r2SCAN-L run on Ge4SSe2Te (space group R3m) finished: electron band mass = 0.25 m_e
BEEF-vdW run on Cd3Se2Te (space group P2/m) (remark: doubtful: it includes the strain energy of another functional's geometry) finished: formation energy from the elements = -0.39 eV/atom
DFT (r2SCAN) run on NiCoFeV (space group Pmmm) (remark: doubtful) finished: compression modulus = 183 GPa
SevenNet-l3i5 (machine-learned potential) run on CuKCs4O2Se (space group P4/mmm) finished: second-order elastic constant C44 = 5.42 GPa, ν_H = 0.331, longitudinal wave speed c_L in a polycrystal = 2.781 km s⁻¹, transverse acoustic velocity v_T in polycrystalline form = 1.399 km s⁻¹, Debye characteristic temperature from elastic data = 142.0 K
PET-OMat-S (machine-learned potential) run on Cu3CrTi4 (space group P4/mmm) finished: lowest optical phonon frequency at Γ (imaginary shown as negative) = 65.91 cm⁻¹
SG4 run on Cu4AgIr3 (space group Pmm2) finished: mean atomic volume = 13.2 A^3/atom
WC run on rock-salt SnSe (space group Fm-3m), +2.25% biaxial strain in the (111) plane finished: calculated bandgap = 0.00 eV; vs measured: unstrained SnSe (orthorhombic Pnma layered): band gap = 0.94 eV (powder, 300 K, diffuse reflectance)
DFT (PBEsol) run on EuPt4Ag (space group F-43m) (remark: not the ground state) finished: mean atomic volume = 17.7 A^3/atom